Formula; Space group; System; experiment; Theory; Remark; Highest phonon wavenumber at q = 0 (without LO–TO splitting) [1/cm]
Cd2HgSe3; Imm2; -; -; Stillinger-Weber (force field); without LO-TO splitting; 251
PtTe; R3m; -; PtTe (R-3m): highest zone-centre phonon 185.1 cm⁻¹ (film, Raman); optB88-vdW; without LO-TO splitting; 184
BaInGaTe4; P-42m; -; -; r2SCAN; without LO-TO splitting; 216
Al4SnSiSe2; I-4; -; -; r2SCAN; without LO-TO splitting; 432
CaZnAuAl; Cmc21; -; -; PET-OMat-S (machine-learned potential); without LO-TO splitting; 261
C3Si7; I-4m2; -; -; HSE06; without LO-TO splitting; 823
BaVZnF6; P312; -; -; MACE-MPA-0+D3(BJ) (machine-learned potential); without LO-TO splitting; 419
Fe2InGe; Fm-3m; -; -; LDA; "not the ground state; doubtful; without LO-TO splitting"; 250
Ta10MoW; C2/m; -1.5% isotropic strain within the (001) plane; -; EAM (force field); without LO-TO splitting; 209
Pt2Au3; R-3m; -2% biaxial strain in the (0001) plane; -; EAM (force field); without LO-TO splitting; 149
NiSi; Pmmn; -; NiSi (Pnma): highest zone-centre phonon 398 cm⁻¹ (film, Raman scattering at room temperature); HSE06; without LO-TO splitting; 358
Sc2PdAl3; R-3m; -; -; HSE12s; without LO-TO splitting; 436